First-principles data

S$_{4}$SnW (Pmmn), ultrathin sheet, 4 layers thick | HSE | density of states within about 0.2 eV of the Fermi level: 0.183 states/eV per atom
La$_{4}$Rh (I4$_{1}$/amd), Ca$_{La}$, 1 out of 24 | PET-OMat-S (machine-learned potential) | substitution energy: 0.16 eV
Ag$_{2}$Mg$_{3}$Rh (P$\bar{3}$m1) | HISS | calculated band gap: 0.00 eV
Nb2Ru3In (P4/mmm), (110) surface, 4.5 Å film | r²SCAN | surface energy: 1.86 J/m2
BiCaRh (Pnma), (110)-oriented surface, 7.9 Å thick film | HSE | calculated band gap: 0.00 eV
BCo$_{3}$FeY (P6/mmm), O$_{B}$, 1 out of 6 | r2SCAN+rVV10 (remark: doubtful: it includes the strain energy of another functional's geometry) | substitution energy: -0.04 eV
La$_{3}$Pt$_{4}$ (R$\bar{3}$) | DFT-LDA | density of states within about 0.4 eV of the Fermi level: 0.501 states/eV per atom
AgPt$_{8}$ (I4/mmm), (100)-oriented surface, 20.2 Å thick film | HLE17 | work function: 6.18 eV
Cu$_{2}$V (P6/mmm), (10$\bar{1}$0)-oriented surface, 10.7 Å thick film | HSE | work function: 5.06 eV
OSZr (P6$_{3}$mc) | r2SCAN+D3(BJ) | volume: 15.9 Å³/atom [experimental value: OSZr (P213): volume = 15.40 Å³/atom (diffraction)]
Al$_{2}$As$_{4}$In$_{5}$N$_{3}$ (R3m), Sn$_{In}$ (site 5 of 5), 1 out of 15 | HSE | density of states within about 0.4 eV of the Fermi level: 0.045 states/eV per atom
In$_{2}$SeTe (Cm) | HSE06+D3 | lattice constant a: 11.64 Å | lattice constant b: 4.220 Å | lattice constant c: 5.386 Å | density: 5.771 g/cm³ | mean distance to the nearest neighbour: 2.724 Å | β of the conventional cell: 108.5 °
Al$_{2}$Ga$_{2}$NP$_{3}$ (Cm), (010)-oriented surface, 3.7 Å thick film | GGA-PBEsol | surface energy: 0.68 J/m2
GeNiZr (Pnma), (001)-oriented surface, 14.6 Å thick film | r²SCAN | density of states within about 0.2 eV of the Fermi level: 0.503 states/eV per atom
Sc4CS3 (Cmmm) | r²SCAN | elastic Debye temperature: 617.8 K
La$_{5}$SnTe$_{4}$ (I4/m) | HSE | density of states within about 0.2 eV of the Fermi level: 0.468 states/eV per atom
NSSc$_{4}$ (C2/m), C$_{S}$, 1 out of 6 | r²SCAN | density of states within about 0.4 eV of the Fermi level: 0.628 states/eV per atom
CaCu$_{2}$Si (R$\bar{3}$m), (10$\bar{1}$0)-oriented surface, 5.9 Å thick film | GGA-PBEsol | surface energy: 1.51 J/m2
TiV$_{5}$ (Cmmm), (100)-oriented surface, 8.6 Å thick film | r2SCAN+D3(BJ) | calculated band gap: 0.00 eV
O$_{3}$SnSr (Imma), Ru$_{Sn}$, 1 out of 6 | GGA-PBEsol | lattice constant a: 5.671 Å | lattice constant b: 8.009 Å | lattice constant c: 5.741 Å | mean distance from the doped site to its 6 nearest neighbours: 2.007 Å | change in volume per atom: -1.498 %
CaNi$_{4}$Sb$_{2}$ (P4$_{2}$/mnm), (100)-oriented surface, 7.5 Å thick film | r²SCAN | work function: 4.26 eV
CdPbSe$_{4}$Sn$_{2}$ (P$\bar{1}$), Pb$_{Se}$[0] (next to 2 Cd, 1 Pb and 3 Sn), 32-atom supercell, elemental reference states | GAM (remark: doubtful: it includes the strain energy of another functional's geometry) | formation energy: 2.61 eV
Ag$_{2}$Cu$_{2}$O$_{6}$Te (C2/m), (010)-oriented surface, 4.4 Å thick film | GGA-PBEsol (remark: not the ground state) | magnetic moment: 0.17 μB/atom
Cu$_{2}$LaSbSn (P4/nmm), (110)-oriented surface, 6.6 Å thick film | HSE (remark: doubtful: the cells may differ in a second way, such as a distortion that only some of them made, so their differences needn't come from the stated change) | work function: 4.18 eV
AgCa$_{3}$Cu$_{7}$Zn (R$\bar{3}$m) | MS-PBEl (remark: doubtful: it includes the strain energy of another functional's geometry) | formation energy: -0.11 eV/atom
Cu$_{4}$S$_{5}$TeZr$_{2}$ (Cm) | PET-OMAD-S (machine-learned potential) | volume: 19.3 Å³/atom
Co (Fm$\bar{3}$m) | GGA-PBEsol | density of states within about 0.4 eV of the Fermi level: 1.141 states/eV per atom | spin polarisation near the Fermi level: -59.91 % | largest spin moment on one atom: 1.644 μB [experimental value: Co (cubic close-packed (fcc), nanocrystalline, Fm-3m): ordered moment = 1.8 μB (film, 21.6 nm, for Co, 300 K, SQUID magnetometry)]
CaLaAgSe3 (Cmcm), neutral Se-on-Ag antisite, 36-atom cell | r²SCAN | net spin moment of the cell: 1 μB | largest spin moment on one atom: 0.233 μB
Ni3Ag6In2 (C2/m) | HSE | density of states within about 0.4 eV of the Fermi level: 0.336 states/eV per atom
ZrCrGe (P-62m), (10-10) surface, 11.7 Å film | GGA-PBEsol | work function: 3.78 eV
In$_{2}$MgSr$_{8}$ (Immm), (010)-oriented surface, 9.6 Å thick film | optB88-vdW | density of states within about 0.2 eV of the Fermi level: 0.891 states/eV per atom
AlGa$_{4}$Sb$_{5}$ (I$\bar{4}$m2) | optPBE-vdW | calculated gap between filled and empty levels: 0.157 eV